DFT results

r²SCAN+rVV10 run on CsHSe in I4mm finished: volume per atom = 35.7 Å³/atom
PET-MAD-S 1.6 (machine-learned potential) run on cubic LaYCuZn in F4̄3m finished: volume per atom = 23.4 Å³/atom
PET-OMat-S (machine-learned potential) run on trigonal Pb₂Zn₂S₃Se in P3m1 finished: volume per atom = 28.1 Å³/atom
HSE06 run on trigonal Ga₃AlN₂Sb₂ in P3m1 finished: volume per atom = 17.9 Å³/atom
PBEsol run on rhombohedral AuCuF₆ in R3̄ finished: volume per atom = 14.1 Å³/atom
r²SCAN run on C54 RuAl₂, +1% biaxial strain in the (100) plane finished: volume per atom = 14.0 Å³/atom
MEAM (force field) run on monoclinic CoPt₃ in C2/m, +3.6% biaxial strain in the (001) plane finished: volume per atom = 14.8 Å³/atom; vs lab value: unstrained CoPt3 (Pm-3m): volume = 14.06 Å³/atom (diffraction)
MACE-MPA-0 (machine-learned potential) run on orthorhombic Mg₃La₃Sc₃CdIn₂ in Imm2 finished: volume per atom = 26.7 Å³/atom
r²SCAN+rVV10 run on trigonal HfTiSSe₃ in P3m1, at 1.5 GPa finished: volume per atom = 22.1 Å³/atom
r²SCAN run on hexagonal BaZnGe in P6̄m2 finished: volume per atom = 27.5 Å³/atom; vs lab value: BaZnGe (P63/mmc): volume = 27.68 Å³/atom (diffraction)
PBEsol run on trigonal Ga₄B₂As₅Sb in P3m1 finished: volume per atom = 20.2 Å³/atom
r²SCAN run on SnSi5 in I-4m2, +1.2% uniaxial strain along [110] finished: volume per atom = 22.4 Å³/atom